r2SCANh predicts that C$_6$N$_6$O$_3$ [No. 4] ((001) biaxial strain, ε = +2.25%) has a theoretical minimum direct energy gap of 3.779 eV.
PBEsol gives Sr4ZnCdO6 [C2/m] (at 6 GPa) a theoretical electronic band gap of 0.90 eV.
PET-OMat-S (machine-learned potential) predicts that HgMgMn$_2$STe$_3$ [No. 6] (remark: not the ground state) has a K$_0$ of 37 GPa.
PBEsol+DMFT gives Ba$_3$O$_8$Rh$_2$Sr [No. 164] a max. long-lived d moment (PM state) of 0.652 Bohr magnetons and a largest instantaneous d-shell moment m$_{inst}$ of 1.378 Bohr magnetons.
r²SCAN gives Cl$_2$H$_4$K$_3$Rb$_3$ [No. 5] a theoretical electronic band gap of 4.03 eV.
vdW-DF2 predicts that Nb3Si5C8 [P3m1] (remark: doubtful: it includes the strain energy of another functional's geometry) has a formation enthalpy of 0.00 eV per atom.
HSE06 gives PdRuSi$_2$ [No. 99] a DOS within ~0.2 eV of E$_F$ of 0.374 states/eV per atom and a mean Fermi velocity ⟨v$_F$⟩ of 3.085 10⁵ m/s.
PBEsol gives Mn$_7$O$_{12}$Sr [No. 204] a magnetic moment per atom of 1.34 μ_B/atom.
HSE06 predicts that BaHf$_2$O$_6$Sr [No. 225] has a theoretical minimum direct energy gap of 5.268 eV.
rMS-RPBEl predicts that CoPt$_7$ [No. 139] (remark: not the ground state) has a magnetic moment per atom of 0.00 μ_B/atom.
HSE06+D3(BJ) predicts that SbAsTe3 [C2/m] (remark: doubtful: it includes the strain energy of another functional's geometry) has a formation enthalpy of -0.02 eV per atom.
PET-OMat-S (machine-learned potential) gives Mg$_2$ScZn [No. 139] a K$_0$ of 49 GPa.
PBEsol+DMFT predicts that Cu$_{14}$GeMn [No. 123] has a max. long-lived d moment (PM state) of 3.550 Bohr magnetons and a largest instantaneous d-shell moment m$_{inst}$ of 3.670 Bohr magnetons.
HSE06 gives GdLiMg$_2$ [No. 139] (at the lattice parameters of Mg$_2$GdAg) a theoretical electronic band gap of 0.00 eV.
LDA gives CdS$_2$Zn [No. 156] a harmonic mean of the directional hole effective masses of 0.436 m_e.
HSE06+D3 predicts that dimorphite (As$_4$S$_3$) has a V/N of 28.8 Å³/atom. Experiment gives As4S3 (Pnma) a volume of 26.08 Å³/atom (diffraction).
r²SCAN predicts that Fe$_3$RuTi$_4$ [No. 139] (at a pressure of 6 GPa) (remark: doubtful: the average over energy may be far from the value at the Fermi level itself, and can even change the other way) has a DOS within ~0.4 eV of E$_F$ of 0.298 states/eV per atom.
M06-SX predicts that Cl$_7$IMo$_2$O$_2$ [No. 1] has a theoretical electronic band gap of 1.52 eV.
PBEsol gives Co3Cu3Al2 [Amm2] (+0.75% biaxial strain in the (001) plane) a V/N of 11.4 Å³/atom.
EAM (force field) predicts that Co$_2$PdPt [No. 123] has a V/N of 13.0 Å³/atom.
PBEsol gives B$_4$Mn [No. 71] ((001) biaxial strain, ε = +0.5%) a magnetic moment per atom of 0.11 μ_B/atom.
r²SCAN predicts that Co$_6$TaW [No. 25] has a theoretical electronic band gap of 0.00 eV.
r²SCAN predicts that Cu$_2$Se$_4$Si [No. 121] ((110) biaxial strain, ε = +1.6%) has a DOS within ~0.2 eV of E$_F$ of 0.810 states/eV per atom, a total energy per atom referenced to zero strain of 2.126 meV atom⁻¹ and a mean in-plane stress σ$_∥$ (positive = tensile) of 1.070 GPa.
mBJ predicts that RbLiCuP [P21/m] has a theoretical minimum direct energy gap of 1.408 eV.
r²SCAN predicts that Cs$_3$NaS$_2$ [No. 115] has a m$_e$* of 0.37 m_e.
HSE06 predicts that Tl2VSCl5 [I4mm] (+2% biaxial strain in the (001) plane) has an ε$_⊥$ (normal to the (001) plane) of -2.438 %.
HSE03 predicts that USbTe [P4/nmm] has a magnetic moment per atom of 0.90 μ_B/atom. In the lab, USbTe (P4/nmm) shows a saturation moment per atom of 0.64 μB (5 K, spontaneous moment from easy-axis magnetisation).
MACE-MPA-0 (machine-learned potential) gives MgO$_4$Sr [No. 5] (+1.5% (100) biaxial strain, out-of-plane dimension fixed) a total energy per atom referenced to zero strain of 3.715 meV atom⁻¹ and a mean in-plane stress σ$_∥$ (positive = tensile) of 3.021 GPa.
r²SCAN predicts that Fe$_6$Ge$_4$Si$_2$Zr [No. 191] (remark: doubtful: this method may have relaxed the cell to another structure than the given one) has a DOS within ~0.4 eV of E$_F$ of 0.477 states/eV per atom and a highest spin moment of any atom of 2.359 Bohr magnetons.
PBEsol predicts that HgPbSSe [No. 10] (at a pressure of 6 GPa) (remark: doubtful: the reference from which the result counts may be unsound) has a volumetric change of -33.39 %.
r²SCAN gives Si$_2$Y [No. 191] (applied [1-100]–[11-20] shear of +2.25%) (remark: doubtful: the k-mesh, or the interpolation on it, may be too coarse) a total energy per atom referenced to zero strain of -1.202 meV atom⁻¹ and a shear stress component of -0.668 GPa.
LDA gives Ga$_2$S$_2$SeTeZn [No. 1] (+1.6% uniaxial deformation along [001]) an E$_{onset}$ (α = 10 μm⁻¹) of 2.246 eV, a R(589 nm) of 31.05 %, a refractive index at 589 nm of 3.491, an optical extinction coefficient at a wavelength of 589 nm of 0.287, a refractive index at 193 nm of 1.817 and an optical extinction coefficient at a wavelength of 193 nm of 2.198.